DFT results

Calculations on CsCl-type HfCo (r2SCAN-optimized structure) with RPA yield a cohesive energy E_coh of 5.61 eV/atom.

With revTPSS, we obtain for NdFeO₃ (neodymium ferrite) (Pnma, orthorhombic) a ΔEf of -2.4 eV/atom. In experiments on it, the formation enthalpy is -1362 kJ/mol (298.15 K).

Calculations on GaN (gallium(III) nitride) with PBE+D3 yield a volume per atom of 12 Å³/atom. When it is measured, the volume is 11.52 Å³/atom (diffraction).

Calculations on LaB6 (Pm-3m) with r²SCAN yield a lattice parameter a of 4.152 Å. Experimentally, it has a = 4.156 Å (cubic hexaboride).